NaCl-type manganese monotelluride; r2SCAN+rVV10; lead of parallel spins over the best other order: -84.7 meV per magnetic atom
RbAcCdTe3 (space group Cmcm); r2SCAN; formation energy: -1.37 eV per atom
RbAgCl2 (space group P4/nmm); HSE06, on r2SCAN+rVV10's cells; slope of the HSE06 band gap with pressure: 116 meV per GPa; HSE06 gap's slope with the logarithm of the volume: -2.57 eV
Ruddlesden-Popper SrGd2Al2O7; r2SCAN; bulk modulus: 188 GPa [measured: bulk modulus = 174.5 GPa (polycrystal, sound velocity)]
MgCoO2 (space group P21/m); r2SCAN+U; formation energy: -2.14 eV per atom
AsClF8 (space group C2/c); r2SCAN+D4; formation energy: -1.67 eV per atom
LiAlGe2P4 (space group I-4); r2SCAN+rVV10; volume: 20.0 Å³ per atom
Cu2Zn3F12 (space group R-3); r2SCAN; volume: 11.3 Å³ per atom
Pt3Ga4Sn3 (space group Im-3m); r2SCAN; formation energy: -0.37 eV per atom
CaMn3O6 (space group C2/c); r2SCAN+U; calculated least direct gap: 1.46 eV
NiRh3Al3 (space group R-3); r2SCAN; density: 8.26 g/cm³; energy above competing phases: 52 meV/atom; cohesive energy: 5.48 eV/atom; states at Fermi level: 0.33 per eV per atom
Ta2CN (space group R3m); r2SCAN; volume: 11.0 Å³ per atom